{"formula": "InBr", "sg": "Cmcm", "xc": "r²SCAN+rVV10", "theoretical band gap [eV]": 0.99, "experiment": "band gap 2.13 eV (an indirect exciton gap, at 2 K, by wavelength-modulated absorption, on a single crystal)"}